First-principles data

compound, space group, system, functional, remark, mean atomic volume [Å^3/atom], lab value
tetragonal Ge3Si11, I-4m2, -, PBEsol, -, 20.5, -
monoclinic hafnium tritelluride, P2_1/m, -, BEEF-vdW, -, 30.7, -
cubic HfNiCuIn intermetallic, F-43m, -2% biaxial strain parallel to (001), r2SCAN, -, 15.3, -
orthorhombic mercury zinc oxide (HgZnO2), C222, -, r2SCAN, -, 14.4, -
tetragonal Rb2CaCl2Br2, I4/mmm, -, PBEsol, -, 34.2, -
zinc-blende SiGe, F-43m, +1% biaxial strain in the (111) plane, WC, -, 21.8, -
tetragonal lithium potassium tungstate, I-4, -, vdW-DF3-opt2, -, 16.7, -
cubic magnesium gallium selenide, Fd-3m, -, PBEsol, -, 22.7, -
orthorhombic dicobalt carbide, Pnnm, -, r2SCAN, -, 8.9, volume = 9.38 Å³/atom (diffraction)
tetragonal ZrGe5Ta2C2, I4/mmm, -, r2SCAN, -, 15.8, -
tetragonal lutetium cobalt iridium germanide (LuCoIrGe2), I-4m2, +1.5% biaxial strain parallel to (001), rev-vdW-DF2, -, 16.7, -
cubic hafnium tantalum fluoride (HfTaF6), Fm-3m, -, r2SCAN, "doubtful: a missing or small moment may come from starting with too little spin, or none", 17.6, -
tetragonal Ca5Se4Te, I4/m, -3% biaxial strain parallel to (001), WC, -, 25.3, -
cubic magnesium gallium oxide (MgGa3O), Pm-3m, -, MACE-MPA-0 (machine-learned potential), -, 16.9, -
tetragonal Au2Sn intermetallic, I4/mmm, -, PBEsol, -, 19.4, -
trigonal InAl3SbAs3, P3m1, -, N12, -, 25.2, -